## Na₅YO₄ in #59
r2SCAN+rVV10 results
V/N: 15.8 A^3/atom

## spiroffite-type Co₂Te₃O₈
DFT (PBEsol) results
V/N: 13.9 A^3/atom

## Ag₂MgTe₂ in #164
r2SCAN+rVV10 results
V/N: 24.8 A^3/atom

## Ba₃Ta₆Si₄O₂₆ in #189
HSE06 hybrid DFT results
V/N: 14.0 A^3/atom
measured: volume = 13.91 Å³/atom (diffraction)

## 2H-NbSe₂ in #194
r2SCAN+rVV10 results
V/N: 22.6 A^3/atom
measured: volume = 21.44 Å³/atom (diffraction)

## Ba₂ZnGa in #11
r2SCAN meta-GGA results
V/N: 34.4 A^3/atom

## BiTeSe in #12
r2SCAN meta-GGA results
V/N: 34.4 A^3/atom

## Pb2OF2 in P42/nmc
r2SCAN+rVV10 results
V/N: 18.6 A^3/atom
measured: volume = 19.02 Å³/atom (diffraction)

## ordered Ba₀.₅Ca₀.₅TiO₃ in #107
r2SCAN meta-GGA results
V/N: 12.5 A^3/atom

## ordered Mg₀.₂₅Zn₀.₇₅Se₀.₉₃₇₅S₀.₀₆₂₅ in #8
r2SCANh results
V/N: 23.3 A^3/atom

## SbN in #225, NSP calculation
r2SCAN meta-GGA results
V/N: 15.2 A^3/atom

## Mn₂Ni in #139
r2SCAN+rVV10 results
V/N: 12.9 A^3/atom

## Mg2ZnO3 in Cmc21
HSE06 hybrid DFT results
V/N: 11.8 A^3/atom

## CaW2O6 in Pnma
HSE06 hybrid DFT results
V/N: 12.8 A^3/atom

## CuAu-ordered InGaP2 in P-4m2
r2SCAN meta-GGA results
V/N: 22.9 A^3/atom

## NaCuO in I4/mmm
r2SCAN+U results
V/N: 14.9 A^3/atom
measured: volume = 15.27 Å³/atom (diffraction)

## D88 Zr₅Si₃
r2SCAN meta-GGA results
V/N: 19.3 A^3/atom
measured: volume = 18.71 Å³/atom (diffraction)

## MnNi₂ in #141
r2SCAN meta-GGA results
V/N: 11.5 A^3/atom

## La₃N₂Cl₃ in #63
r2SCAN+rVV10 results
V/N: 23.4 A^3/atom

## SrGaAlS₄ in #125
r2SCAN meta-GGA results
V/N: 23.8 A^3/atom

## Mn₃Cu₃Ga₂ in #160
r2SCAN meta-GGA results
V/N: 13.2 A^3/atom

## La₃BiO in #221
r2SCAN+rVV10 results
V/N: 25.8 A^3/atom

## ordered Mg₀.₅Hg₀.₅Se₀.₅S₀.₅ in #156
r2SCAN+rVV10 results
V/N: 25.7 A^3/atom

## Sc₂ZrN₃ in #71
r2SCAN+rVV10 results
V/N: 11.5 A^3/atom

## Na₂ZnSiO₄ in #7
r2SCAN+rVV10 results
V/N: 12.3 A^3/atom
measured: volume = 12.51 Å³/atom (diffraction)

## NaGaP in #12
r2SCAN+rVV10 results
V/N: 19.9 A^3/atom

## BaZn(CN₂)₂ in #61
r2SCAN+rVV10 results
V/N: 14.9 A^3/atom
measured: volume = 15.29 Å³/atom (293 K, diffraction)

## W₅Si₃ in #140
r2SCAN meta-GGA results
V/N: 14.3 A^3/atom

## NdNiO₃ in #62
r2SCAN meta-GGA results
V/N: 11.0 A^3/atom
measured: volume = 11.04 Å³/atom (diffraction)

## Eu₂OsH₅ in #107
r2SCAN meta-GGA results
V/N: 12.8 A^3/atom

## Ba₂Ca₂As₂O in #139
r2SCAN+rVV10 results
V/N: 26.6 A^3/atom

## Co₆Sn₂B in #225
r2SCAN meta-GGA results
V/N: 11.8 A^3/atom